DFT results

Task: estimate the EAM (force field) result for Ta₃W₃Ti₂ (space group Immm) (at 12 gigapascals).
Answer: V/N 16 Å³/atom

When C10H6Cl2CuI4N2 (P-1) is measured, the volume is 18.06 Å³/atom (293 K, diffraction).
Task: estimate the rVV10 result for C₁₀H₆Cl₂CuI₄N₂ (space group P-1).
Answer: V/N 17 Å³/atom

Q: What does PET-OMAD-S (machine-learned potential) give for SbVO4 (space group Cmc21)?
A: The V/N is 13 Å³/atom.

Task: estimate the BEEF-vdW result for RaPdCl₆ (space group R-3m).
Answer: calculated direct band gap 0.812 eV

Task: estimate the LDA (VWN) result for MgCdPt₄Ga₂ (space group Cmmm).
Answer: near-Fermi-level density of states (DOS, window half-width ≈ 0.2 eV) 0.261 states/eV per atom

Task: estimate the r2SCAN+rVV10 result for Ti₂PtS₆ (space group P-3m1) (using the Hf₂PtS₆ cell parameters).
Answer: calculated direct band gap 0.498 eV

Task: estimate the LAK result for RaCaScBiO₆ (space group F-43m).
Answer: ΔHf -2.5 eV per atom

Q: What does hybrid DFT (HSE06) give for Na₃AsS₄ (sodium thioarsenate) (space group Pmn2₁)?
A: The V/N is 27 Å³/atom.

Q: What does DFT-PBEsol give for PbTa7O9 (space group P4/mmm)?
A: The C33 is 378.0 GPa, the C44 is 81.13 GPa, the Hill-averaged Poisson ratio is 0.277, the vL (polycrystal) is 5.622 km/s, the polycrystalline transverse sound velocity is 3.123 km/s and the elastic Debye temperature θD is 445.5 K.

Q: What does hybrid DFT (HSE06) give for ScAl₆BAs₈ (space group P3m1)?
A: The calculated bandgap is 0.8 eV.

Task: estimate the AM05 result for B1 rubidium fluoride.
Answer: electron band mass 0.47 mₑ

Q: What does hybrid DFT (HSE06) give for Ba4Mo2SO7 (space group C2/m)?
A: The ΔHf is -2.2 eV per atom.

Q: What does hybrid DFT (HSE06) give for HgSnSeTe (space group P4/mmm) (remark: doubtful: it includes the strain energy of another functional's geometry)?
A: The ΔHf is -0.2 eV per atom.

Task: estimate the PET-OMAD-S (machine-learned potential) result for Sn₂Ge₃Se₂Te₃ (space group C2/m) (remark: without LO-TO splitting).
Answer: top zone-centre optical mode 151 cm⁻¹

Task: estimate the DFT (r2SCAN) result for RuGe₂ (space group P4/mmm).
Answer: elastic Debye temperature θD 393.2 K

In the lab, GeSe3 (amorphous) shows a density of 4.355 g/cm³ (293 K).
Q: What does r2SCAN+rVV10 give for GeSe₃ (space group P2₁/m)?
A: The lattice parameter along the a axis is 5.649 Å, the b lattice parameter is 3.915 Å, the c is 9.348 Å, the mass density is 5.198 g/cm^3, the mean NN distance is 2.406 Å and the lattice angle β of the conventional cell is 106.9 deg.

Task: estimate the SevenNet-l3i5 (machine-learned potential) result for Fe₄CoGa₅ (space group P4/mmm) (-2% biaxial strain parallel to (001)).
Answer: V/N 12 Å³/atom

Task: estimate the DFT-PBEsol result for CrTiH₅ (space group Immm).
Answer: lowest zone-center optical phonon frequency (negative if imaginary) -831.6 cm⁻¹

Q: What does PBEsol+D3(BJ) give for AgAlSTe (space group P1) (P1 order with 58% unlike pairs) (remark: doubtful: it includes the strain energy of another functional's geometry)?
A: The ΔHf is -0.4 eV per atom.

Task: estimate the DFT-PBEsol result for Cu₂Co₂In₃Sn (space group Pmm2) (using the Cu₂Au₂In₃Sn cell parameters).
Answer: near-Fermi-level density of states (DOS, window half-width ≈ 0.2 eV) 0.834 states/eV per atom, spin polarisation near the Fermi level -48.02 % and largest local magnetic moment (spin contribution) 1.381 μ_B

When SrCl2 (Fm-3m) is measured, the band gap is 7.5 eV (Cl K and L2).
Q: What does GW (G0W0@PBE) give for SrCl₂ (strontium chloride) (space group P-3m1)?
A: The calculated direct band gap is 7.788 eV.

Q: What does AM05 give for Co4NiPd3 (space group R-3m)?
A: The near-Fermi-level density of states (DOS, window half-width ≈ 0.2 eV) is 1.150 states/eV per atom, the spin polarisation near the Fermi level is -74.85 % and the largest local magnetic moment (spin contribution) is 1.848 μ_B.

Task: estimate the DFT (r2SCAN) result for Nb7Pt (space group I4/mmm) (on the lattice of V7Pt).
Answer: near-Fermi-level density of states (DOS, window half-width ≈ 0.2 eV) 0.616 states/eV per atom

Q: What does WC give for TaW₃Se₈ (space group Imm2) (remark: doubtful: it includes the strain energy of another functional's geometry)?
A: The ΔHf is -0.6 eV per atom.